r2SCAN meta-GGA run on tetragonal protactinium diantimonide in No. 129 finished: largest site-resolved magnetic moment = 0.55 Bohr magnetons, μ_0M = 0.00 T, abs((N_↑ − N_↓)/(N_↑ + N_↓)) at E_F = 0.0 %, energy of the lowest non-ferromagnetic order relative to the ferromagnetic state = -5 meV per magnetic atom
r2SCAN meta-GGA run on Li2LaMg in Cmcm finished: largest site-resolved magnetic moment = 0.42 Bohr magnetons, μ_0M = 0.00 T, abs((N_↑ − N_↓)/(N_↑ + N_↓)) at E_F = 0.0 %, energy of the lowest non-ferromagnetic order relative to the ferromagnetic state = -18 meV per magnetic atom
r2SCAN meta-GGA run on tetragonal As2BaTc2 in No. 139 (remark: the magnetic order is undecided) finished: largest site-resolved magnetic moment = 0.78 Bohr magnetons, μ_0M = 0.18 T, abs((N_↑ − N_↓)/(N_↑ + N_↓)) at E_F = 6 %, energy of the lowest non-ferromagnetic order relative to the ferromagnetic state = 1 meV per magnetic atom
r2SCAN meta-GGA run on tetragonal Ir8NiRh in No. 83 finished: largest site-resolved magnetic moment = 0.62 Bohr magnetons, μ_0M = 0.11 T, abs((N_↑ − N_↓)/(N_↑ + N_↓)) at E_F = 0.0 %, energy of the lowest non-ferromagnetic order relative to the ferromagnetic state = 6 meV per magnetic atom
r2SCAN meta-GGA run on tetragonal IrLu2Rh in No. 123 (remark: the magnetic order is undecided) finished: largest site-resolved magnetic moment = 0.13 Bohr magnetons, μ_0M = 0.01 T, abs((N_↑ − N_↓)/(N_↑ + N_↓)) at E_F = 19 %, energy of the lowest non-ferromagnetic order relative to the ferromagnetic state = 0.0 meV per magnetic atom
r²SCAN+rVV10 run on CsMnBi in P4/nmm finished: largest site-resolved magnetic moment = 4.38 Bohr magnetons, μ_0M = 0.00 T, energy of the lowest non-ferromagnetic order relative to the ferromagnetic state = -202 meV per magnetic atom [observed: ordered moment = 4.33 μB (powder, for Mn, 8.5 K, neutron diffraction)]
r2SCAN meta-GGA run on tetragonal TcZr2 in No. 139 (remark: the magnetic order is undecided) finished: largest site-resolved magnetic moment = 0.24 Bohr magnetons, μ_0M = 0.00 T, abs((N_↑ − N_↓)/(N_↑ + N_↓)) at E_F = 0.0 %, energy of the lowest non-ferromagnetic order relative to the ferromagnetic state = -3.1 meV per magnetic atom
r²SCAN+U run on Tl2MnVI6 in R-3 finished: largest site-resolved magnetic moment = 4.64 Bohr magnetons, μ_0M = 0.25 T, energy of the lowest non-ferromagnetic order relative to the ferromagnetic state = 7 meV per magnetic atom
r²SCANh run on orthorhombic vanadium monoxide in No. 59 finished: largest site-resolved magnetic moment = 2.14 Bohr magnetons, μ_0M = 0.00 T, energy of the lowest non-ferromagnetic order relative to the ferromagnetic state = -370 meV per magnetic atom
r²SCAN+rVV10 run on tetragonal Cl4Gd2O2Sn in No. 99 finished: largest site-resolved magnetic moment = 6.87 Bohr magnetons, μ_0M = 0.00 T, energy of the lowest non-ferromagnetic order relative to the ferromagnetic state = -5 meV per magnetic atom
r2SCAN meta-GGA run on rhombohedral Li2NiRu3Si2 in No. 160 (remark: the magnetic order is undecided) finished: largest site-resolved magnetic moment = 0.24 Bohr magnetons, μ_0M = 0.09 T, abs((N_↑ − N_↓)/(N_↑ + N_↓)) at E_F = 40 %, energy of the lowest non-ferromagnetic order relative to the ferromagnetic state = 0.9 meV per magnetic atom
r2SCAN meta-GGA run on orthorhombic BNbNi2O6 in No. 62 finished: largest site-resolved magnetic moment = 1.63 Bohr magnetons, μ_0M = 0.00 T, energy of the lowest non-ferromagnetic order relative to the ferromagnetic state = -3 meV per magnetic atom
r2SCAN meta-GGA run on cubic FeIr4Zn3 in No. 229 finished: largest site-resolved magnetic moment = 3.31 Bohr magnetons, μ_0M = 0.00 T, abs((N_↑ − N_↓)/(N_↑ + N_↓)) at E_F = 0.0 %, energy of the lowest non-ferromagnetic order relative to the ferromagnetic state = -197 meV per magnetic atom
r2SCAN meta-GGA run on A-site-ordered BaMn2O6Sm in No. 123 (remark: 4f moments left out) finished: largest site-resolved magnetic moment = 2.96 Bohr magnetons, μ_0M = 0.70 T, abs((N_↑ − N_↓)/(N_↑ + N_↓)) at E_F = 100 %, energy of the lowest non-ferromagnetic order relative to the ferromagnetic state = 17 meV per magnetic atom
r2SCAN meta-GGA run on cubic MnPd2Sn in No. 225 finished: largest site-resolved magnetic moment = 4.21 Bohr magnetons, μ_0M = 0.78 T, abs((N_↑ − N_↓)/(N_↑ + N_↓)) at E_F = 10 %, energy of the lowest non-ferromagnetic order relative to the ferromagnetic state = 31 meV per magnetic atom [observed: ordered moment = 4.2 μB (for Mn), saturation moment per atom = 1.05 μB]
r2SCAN meta-GGA run on rhombohedral Cs3IK4 in No. 166 finished: largest site-resolved magnetic moment = 0.06 Bohr magnetons, μ_0M = 0.00 T, abs((N_↑ − N_↓)/(N_↑ + N_↓)) at E_F = 0.0 %
r2SCAN meta-GGA run on tetragonal Ba5Ge2Tl in No. 140 finished: largest site-resolved magnetic moment = 0.45 Bohr magnetons, μ_0M = 0.03 T, abs((N_↑ − N_↓)/(N_↑ + N_↓)) at E_F = 62 %, energy of the lowest non-ferromagnetic order relative to the ferromagnetic state = 6 meV per magnetic atom
r2SCAN meta-GGA run on tetragonal Li4P in No. 141 finished: largest site-resolved magnetic moment = 0.08 Bohr magnetons, μ_0M = 0.10 T, abs((N_↑ − N_↓)/(N_↑ + N_↓)) at E_F = 18 %, energy of the lowest non-ferromagnetic order relative to the ferromagnetic state = 38 meV per magnetic atom
r2SCAN meta-GGA run on orthorhombic OsP in No. 62 finished: largest site-resolved magnetic moment = 0.21 Bohr magnetons, μ_0M = 0.00 T, abs((N_↑ − N_↓)/(N_↑ + N_↓)) at E_F = 0.0 %, energy of the lowest non-ferromagnetic order relative to the ferromagnetic state = -11.6 meV per magnetic atom
r²SCAN+rVV10 run on CrSeCl in Pmmn (remark: the magnetic order is undecided) finished: largest site-resolved magnetic moment = 2.82 Bohr magnetons, μ_0M = 0.54 T, energy of the lowest non-ferromagnetic order relative to the ferromagnetic state = 0.0 meV per magnetic atom
r2SCAN meta-GGA run on Cu3Cl4 in I-42m finished: largest site-resolved magnetic moment = 0.25 Bohr magnetons, μ_0M = 0.08 T, abs((N_↑ − N_↓)/(N_↑ + N_↓)) at E_F = 84 %, energy of the lowest non-ferromagnetic order relative to the ferromagnetic state = 4 meV per magnetic atom
r2SCAN meta-GGA run on orthorhombic CuMg3O4 in No. 65 finished: largest site-resolved magnetic moment = 0.67 Bohr magnetons, μ_0M = 0.00 T, energy of the lowest non-ferromagnetic order relative to the ferromagnetic state = -2 meV per magnetic atom
r²SCAN+U run on monoclinic Cr3O5 in No. 15 finished: largest site-resolved magnetic moment = 2.24 Bohr magnetons, μ_0M = 1.18 T, abs((N_↑ − N_↓)/(N_↑ + N_↓)) at E_F = 100 %, energy of the lowest non-ferromagnetic order relative to the ferromagnetic state = 15 meV per magnetic atom
r2SCAN meta-GGA run on orthorhombic AlB4Co4 in No. 71 (remark: the magnetic order is undecided) finished: largest site-resolved magnetic moment = 0.34 Bohr magnetons, μ_0M = 0.00 T, abs((N_↑ − N_↓)/(N_↑ + N_↓)) at E_F = 0.0 %, energy of the lowest non-ferromagnetic order relative to the ferromagnetic state = -2 meV per magnetic atom